With SevenNet-0 (machine-learned potential), we obtain for MgSn5 (P-62m) a volume per atom of 27.0 Å^3/atom.

Calculations on TlCdAsCl6 (P312) with r2SCAN yield a volume per atom of 30.1 Å^3/atom.

With EAM (force field), we obtain for Ti3W5 (Cmmm) a volume per atom of 16.5 Å^3/atom.

With PET-OMAD-S (machine-learned potential), we obtain for In2Ga5P7 (R3m) a volume per atom of 21.6 Å^3/atom.

Calculations on SrCdZnSi2 (I-4m2) with HSE12s yield a volume per atom of 21.1 Å^3/atom.

With HSE06, we obtain for Ni5Pb (R32) (remark: doubtful) a volume per atom of 13.2 Å^3/atom.

Calculations on SrMg2Sb2O8 (R-3) with r2SCAN yield a volume per atom of 13.3 Å^3/atom.

With r2SCAN+SOC, we obtain for HfScAu8Zn2 (P-1) (under 4.5 GPa) a volume per atom of 16.8 Å^3/atom.

Calculations on zinc-blende ZnS (-2% [001] uniaxial strain) with vdW-DF3-opt1 yield a volume per atom of 19.2 Å^3/atom. As measured, unstrained ZnS (F-43m) has a volume of 20.51 Å³/atom (diffraction).

With HSE06, we obtain for Ca2N2S (C2/c) a volume per atom of 18.1 Å^3/atom.

Calculations on Ba2RuN2 (I4/mmm) with r2SCAN yield a volume per atom of 22.7 Å^3/atom.

Calculations on ordered Si0.75Ge0.25O2 (Pmmm) with vdW-DF-cx yield a volume per atom of 8.4 Å^3/atom.

Calculations on Cs4OBrI (I4mm) with LDA yield a volume per atom of 39.6 Å^3/atom.

Calculations on ordered In0.2Al0.8P (R3m) with r2SCAN yield a volume per atom of 21.5 Å^3/atom.

Calculations on LaV2Si2C (P4/mmm) with r2SCAN yield a volume per atom of 15.5 Å^3/atom.

With SCAN, we obtain for Ba2LaFeO6 (Fm-3m) (remark: not the ground state) a volume per atom of 14.7 Å^3/atom.